Calculated properties

## GdKSiS4 (P2_1/m)
r2SCAN meta-GGA results
average volume per atom: 24.9 Å^3/atom

## perovskite calcium stannate
HSE06 hybrid DFT results
theoretical band gap E_g: 4.18 eV
lab value: optical gap = 4.44 eV (perovskite)

## CdCu2GeTe2Se2(100) surface (C2)
r2SCAN+rVV10 results
remark: may be polar
specific surface energy: 0.84 J/m^2

## Cd4Se3S (Pmn21), interstitial H
r2SCAN, against HSE06's band edges results
H⁺ interstitial formation energy at the valence band edge: 0.36 eV

## kesterite copper magnesium tin selenide
r2SCAN+rVV10 results
ρ_calc: 5.14 g cm⁻³
E_compound − E_competing phases: 30 meV/atom
cohesive energy E_c: 3.64 eV/atom
lab value: Cu2MgSnSe4 (tetragonal, I-42m): density = 5.197 g/cm³ (polycrystal, calculated from X-ray cell)

## MoNb2Ti3(10-1) surface (P2_1/m), slab: large
RPBE results
DFT (RPBE) adsorption energy for H*: -0.91 eV
RPBE adsorption energy of OH: -1.886 eV
RPBE adsorption energy difference ΔE_H − ΔE_OH: 0.98 eV

## TaTi7N8 (Fm-3m)
r2SCAN meta-GGA results
Wulff shape elongation: 1
flatness of the minimum-surface-energy crystal shape: 1
fraction of the Wulff shape covered by the predominant {hkl} family: 100 %
area-weighted mean surface energy from the Wulff construction: 1.504 J/m^2
ΔE_f (5 nm particle): -1.705 eV/atom

## aluminum arsenate (I-4)
HSE06 hybrid DFT results
theoretical band gap E_g: 6.61 eV

## HgMg2S3 (Fdd2)
DFT-LDA results
elastic shear modulus: 18 GPa
Young modulus: 49 GPa

## HfIn2I6 (R-3)
r2SCAN+rVV10 results
average volume per atom: 39.8 Å^3/atom

## Ti5In2N3 (R-3m)
r2SCAN meta-GGA results
ρ_calc: 6.37 g cm⁻³
E_compound − E_competing phases: 12 meV/atom
cohesive energy E_c: 5.61 eV/atom
density of states at the Fermi level: 0.59 per eV per atom

## wurtzite gallium nitride (P6_3mc)
r2SCAN+rVV10 results
electron effective mass m*: 0.19 m0
lab value: electron mass = 0.2 m_e

## Pb3GeO5 (P2_1), neutral V_O center, at the O-rich extreme
r2SCAN+rVV10 results
formation energy: 3.42 eV

## Co2NdGe2(116) surface (I4/mmm)
r2SCAN meta-GGA results
WF: 3.96 eV

## post-perovskite PtCaO3
r2SCAN meta-GGA results
average volume per atom: 11.4 Å^3/atom
lab value: volume = 11.40 Å³/atom (diffraction)

## anti-Th3P4-type Bi3La4(332) surface
r2SCAN+rVV10 results
specific surface energy: 0.98 J/m^2

## TcIn36Te18Se17 (P3m1)
r2SCAN meta-GGA results
remark: the magnetic order is undecided
largest atomic magnetic moment: 2.77 Bohr magnetons
volume magnetization μ_0M: 0.01 T
ferromagnetic stabilization energy relative to the lowest competing magnetic order: 0.0 meV per magnetic atom

## MgSrO2 (P4/mmm)
r2SCAN meta-GGA results
ρ_calc: 4.28 g cm⁻³
E_compound − E_competing phases: 395 meV/atom
cohesive energy E_c: 4.88 eV/atom

## Dy3Sb2Te (Immm), (010) surface
r2SCAN meta-GGA results
r²SCAN adsorption energy E_ads of molecularly adsorbed NH3: -1.10 eV

## GaCo10B3 (Fm-3m), C_i center
r2SCAN meta-GGA results
remark: with one B atom pushed out of its site, with the framework broken
single-atom carbon binding energy in the host: -1.47 eV

## Co3Ca5Si4O16 (P-1)
r2SCAN meta-GGA results
net spin moment: 0.00 μ_B/atom

## Sb2TeS2 (R3m)
r2SCAN+rVV10 results
incompressibility: 37 GPa

## PbSnO4 (Cmmm)
HSE06 hybrid DFT results
net spin moment: 0.00 μ_B/atom

## Ga6Fe6Y(101) surface (Immm)
r2SCAN meta-GGA results
specific surface energy: 1.65 J/m^2